First-principles data

According to r²SCAN, BiMg2O4 in Fd-3m has a volume of 12 Å³/atom. According to r²SCAN, TaRe in Pm-3m has a density of 18.84 g/cm³, an energy above competing phases of -107 meV/atom, a cohesive energy of 8.26 eV/atom and a states at Fermi level of 0.21 per eV per atom. According to r²SCAN, Al2 O4 Sn1 in Ama2, No. 40 (remark: the crystal is unstable) has an energy to give off O2 of 4.46 eV per molecule. As measured, Ni2Si (Pnma) has a work function of 4.79 eV (polycrystal). At the r²SCAN level, the (11-24) surface of θ-Ni2Si in P63/mmc (no spin) shows a work function of 4.9 eV. Measurements on N2 Te1 Th2 (I4/mmm) find a volume of 21.81 Å³/atom (diffraction). According to the RPA on the volume (on r2SCAN's orbitals), N2 Te1 Th2 in I4/mmm, No. 139 has a volume by the RPA of 21.98 Å³ per atom. At the r2SCAN+rVV10 level, a Br2 I2 Sn1(20-3) slab in C2/c, No. 15 shows a surface energy of 0.1 J/m2. According to HSE, Cs2 Se5 Th2 in Cmce, No. 64 has a computed least direct gap of 1.49 eV and a computed band gap with spin-orbit coupling of 1.23 eV. According to HSE, As2 O6 Sr1 in P-31m, No. 162 has a computed band gap of 5.6 eV. According to HSE, Ag2 Be1 Se4 Sn1 in I-4, No. 82 has a computed band gap of 1.4 eV. According to r²SCAN, As2 Mn1 Mo1 in Pmn2_1, No. 31 has an energy of formation of -0.3 eV/atom. According to r²SCAN, Au2 In1 Rh1 in P4/mmm, No. 123 has a volume of 17 Å³/atom. According to r²SCAN, Li8 O6 Ti1 in P6_3cm, No. 185 has an energy of formation of -2.3 eV/atom.